First-principles data

formula	space group	case	functional	remark	result	experiment
In3AsSb2	P3m1	neutral In-on-As antisite, 24-atom cell, from the pure elements	revPBE	doubtful: it includes the strain energy of another functional's geometry	defect formation energy 1.93 eV	-
monoclinic HfO2	-	(001) facet, 10.3 Å film	HSE06 hybrid DFT	-	ionization energy 8.16 eV	-
δ2-MoN	-	(10-10) facet, 5.0 Å film	GGA-PBE	-	work function 4.95 eV	MoN (phase not stated): work function 5.33 eV (capacitor top electrode material)
PbSi5Ge6	P3m1	substitutional Bi on the Ge site (site 2 of 6), 1 in 18	PET-OMat-S (machine-learned potential)	-	substitution energy 1.27 eV	-
CdCaAsCl	P-6m2	(11-20) surface, 4.7 Å film	GGA-PBE	-	electron affinity 2.74 eV	-
wurtzite InSb	-	(11-20) facet, 9.1 Å film	GGA-PBE	doubtful: it includes the strain energy of another functional's geometry	surface energy 0.28 J/m2	-
layered Li2MnO3	C2/m	-	PBEsol+U	-	largest spin moment on one atom 2.924 μB	ordered moment 2.345 μB (for Mn, 6 K, neutron powder diffraction)
HfTiSi4	Amm2	(010) facet, 7.2 Å film	GGA-PBEsol	doubtful: it includes the strain energy of another functional's geometry	surface energy 2.25 J/m2	-
Ga2TeSe	Cm	-	r2SCAN+D3(BJ)	-	theoretical smallest direct gap 1.195 eV	GaTe0.5Se0.5 (alloy, monoclinic, C2/m): band gap 1.8 eV (nanostructure, photoluminescence)
Co2PtNi4	C2/m	-	GGA-PBE	-	net moment 0.90 μB/atom	-
SiO2	I4_1/amd	(100) facet, 7.0 Å film	HSE06@PBE	-	electron affinity 2.21 eV	SiO2 (amorphous): electron affinity 0.9 eV (300 K, approximate)
In2AlGaO6	R3	-	MACE-MPA-0 (machine-learned potential)	-	shear modulus (Hill average) 79.49 GPa; Young's modulus (Hill average) 207.8 GPa; highest zone-centre vibration of the computed cell 628.8 cm⁻¹; energy of mixing from InGaO3 and InAlO3 in the R32 structure -1.654 meV/atom; Poisson's ratio (Hill average) 0.307; longitudinal speed of sound in a polycrystal 6.752 km/s	-
Mg2GeSiN4	P2_1	neutral vacancy on the Mg sublattice (site 1 of 2), 32-atom cell, from the pure elements	PET-OMat-S (machine-learned potential)	-	defect formation energy 5.97 eV	-
CdBe4S3Se2	R3m	(11-20) facet, 5.4 Å film	r2SCAN+D4	-	theoretical smallest direct gap 2.895 eV	-
Ta3CN2	R32	substitutional B on the N site, 1 in 8	GGA-PBE	-	lattice constant a 5.205 Å; lattice constant c 8.667 Å; mean distance from the doped site to its 6 nearest neighbours 2.267 Å; change in volume per atom 1.457 %	-
PtCu	R-3m	(10-11) facet, 4.6 Å film	r2SCAN meta-GGA	-	density of states within about 0.2 eV of the Fermi level 0.747 states/eV per atom	-
Ti4VN5	Immm	-	r2SCAN meta-GGA	-	volume 9.4 Å³/atom	-
AlAs	-	(001) film, about 8 Å thick, with Sb for the outermost Al	GGA-PBE	-	density of states within about 0.2 eV of the Fermi level 0.442 states/eV per atom	-
wurtzite AlN	-	(10-10) facet, 8.1 Å film	PBE+rVV10L	-	ionization energy 5.68 eV	AlN (P63mc): ionisation energy 9.5 eV (air-exposed epitaxial film, unchanged after sputter and anneal, synchrotron ARUPS)
TaSnSe4	P2/m	-	PBE+D3(BJ)	-	mean spacing of the layers 5.908 Å	-
AuIn2Sb2	P2/c	-	PET-OMAD-S (machine-learned potential)	without LO-TO splitting	top optical phonon 144 cm-1	-
HfSeTe	P3m1	atomically thin sheet, 2 layers	rSCAN	-	work function 4.86 eV	-
Na4CaCS	P-6m2	neutral Ca vacancy, 28-atom cell	GGA-PBEsol	doubtful	density of states within about 0.4 eV of the Fermi level 0.314 states/eV per atom	-
In2Al2N3P	Cm	(010) facet, 8.8 Å film	HSE06 hybrid DFT	-	ionization energy 5.95 eV	-